formula, space group, case, theory, average volume per atom [Å^3/atom], experiment
FePdNi, #44, -, EAM (force field), 12.6, -
TiZrSi₂O₈, #82, -, MACE-MPA-0 (machine-learned potential), 9.7, -
TaP, #109, -0.8% axial strain in the [100] direction, PET-OMAD-S (machine-learned potential), 15.4, -
In₆AsPO₈, #195, -, SevenNet-0 (machine-learned potential), 18.0, -
Fe₄SbAs, #99, (110)-plane biaxial strain: -1.2%, PET-OMat-S (machine-learned potential), 14.5, -
gaspéite (NiCO₃), -, (0001)-plane biaxial strain: -0.5%, PBE, 9.2, unstrained NiCO3 (R-3c): volume = 9.05 Å³/atom (diffraction)
Ag₇AuIn₄, #187, under an applied pressure of 8 GPa, PBEsol, 17.3, -
PtNi₃, #47, +0.8% axial strain in the [010] direction, MEAM (force field), 12.0, -
Mn₂AuAl, #123, -, PBE, 15.1, -
TiMoS2Te2, P-6m2, -, LDA, 20.7, -
AuAsP2Se7, C2, -, SevenNet-l3i5+D3(BJ) (machine-learned potential), 24.7, -
Hg2STe, P3m1, -1% biaxial strain in the (0001) plane, r2SCAN, 30.4, -